DFT results

1. MoNbN2 [P-3m1], at 10 GPa: GGA-PBEsol volume 9.9 A^3/atom
2. hexagonal close-packed Li: PET-OMat-S (machine-learned potential) volume 20.1 A^3/atom [experimental value: volume 21.34 Å³/atom (78 K, diffraction)]
3. KSbO3 [R-3]: DFT-LDA volume 15.0 A^3/atom [experimental value: volume 15.11 Å³/atom (diffraction)]
4. ordered Ge0.125Si0.875 [P-4m2]: PET-OMat-S (machine-learned potential) B_0 84 GPa